Simulation summary

crystal & symmetry & system & functional & remark & result & measured \\
\hline
Ta$_3$Mn$_3$C & P4/mmm & - & DFT-r2SCAN & - & shear modulus 114 GPa; Young's modulus 288 GPa & - \\
monoclinic Li$_2$MnO$_3$ & - & - & r²SCAN+U & the magnetic order is undecided & maximum magnetic moment on an individual atom 2.61 Bohr magnetons; net magnetization 0.00 T; energy change from FM to the most stable non-FM ordering -0.4 meV per magnetic atom & ordered moment 2.345 μB (for Mn, 6 K, neutron powder diffraction) \\
Tc$_3$Rh & P6$_3$/mmc & - & DFT-r2SCAN & - & mean atomic volume 14.0 Å^3/atom & - \\
CdOI$_2$ & P3 & - & r²SCAN+rVV10 & - & ρ$_{calc}$ 5.19 g cm⁻³; decomposition energy (negative if stable) 95 meV/atom; atomisation energy per atom 2.37 eV/atom & - \\
Zn2Co3ReAsS7 & P-43m & (210) surface, no spin & DFT-r2SCAN & may be polar & surface energy per unit area 1.08 J/m^2 & - \\
LiMnMoO$_4$F & Cc & - & DFT-r2SCAN & - & maximum magnetic moment on an individual atom 4.09 Bohr magnetons; net magnetization 0.00 T; energy change from FM to the most stable non-FM ordering -36 meV per magnetic atom & - \\
GeMoO$_5$ & C2/m & - & r²SCAN+rVV10 & - & ΔH$_f$ -1.89 eV/atom & - \\
SiB2CS2 & P3m1 & - & DFT-HSE06 & - & calculated E$_g$ 2.79 eV & - \\
Cu$_{20}$Zn$_3$Be$_7$O$_{40}$ & P3m1 & - & DFT-r2SCAN & - & calculated E$_g$ 0.00 eV & - \\
Cu3Zn2O5 & C2 & - & DFT-r2SCAN & - & ΔH$_f$ -1.08 eV/atom & - \\
Sr(OH)$_2$ & Aea2 & - & DFT-HSE06 & - & calculated E$_g$ 5.61 eV & - \\
Sc$_2$NiCu & P4/mmm & (103) face, spin-restricted & DFT-r2SCAN & - & work function φ 3.50 eV & - \\
SrCaSn & Pnma & - & DFT-r2SCAN & - & calculated lowest direct bandgap 0.60 eV & - \\
CrWO4 & Cmmm & - & r²SCAN+U & - & shear modulus 124 GPa; Young's modulus 318 GPa & - \\
V3AlBi & R3m & - & r²SCAN+rVV10 & the magnetic order is undecided & maximum magnetic moment on an individual atom 2.00 Bohr magnetons; net magnetization 0.08 T; spin polarization ratio at the Fermi energy (absolute value) 24 % & - \\
AlBO$_3$ & C2/c & - & DFT-HSE06 & - & K$_{HSE06}$ 267 GPa; G$_{HSE06}$ 190 GPa; E (HSE06) 460 GPa & AlBO3 (R-3c): bulk modulus 207.2 GPa (synchrotron powder XRD in a diamond anvil cell at room temperature) \\
ThMn2Ni3 & Cmmm & - & DFT-r2SCAN & - & magnetic moment 0.00 Bohr magnetons per atom & - \\
CsGeI$_3$ & R3m & (0001) face & DFT-r2SCAN & - & surface energy per unit area 0.10 J/m^2 & - \\
Y$_3$PdH$_5$ & Pmmm & - & DFT-r2SCAN & - & shear modulus 43 GPa; Young's modulus 112 GPa & - \\
Cu$_5$Si$_3$ & C2/m & - & DFT-r2SCAN & - & mean atomic volume 13.1 Å^3/atom & - \\
Sn6(S6)(P2S6)6 & P1 & - & r²SCAN+rVV10 & - & ρ$_{calc}$ 2.92 g cm⁻³; decomposition energy (negative if stable) 8 meV/atom; atomisation energy per atom 3.54 eV/atom & - \\
MgAuInSe2 & P21/m & - & r²SCAN+rVV10 & - & ΔH$_f$ -0.82 eV/atom & - \\
Mg$_2$HgO$_3$ & C2/m & - & r²SCAN+rVV10 & - & ρ$_{calc}$ 7.07 g cm⁻³; decomposition energy (negative if stable) 22 meV/atom; atomisation energy per atom 4.30 eV/atom & - \\
Sc2Ge & Pmma & - & DFT-r2SCAN & - & calculated E$_g$ 0.00 eV & - \\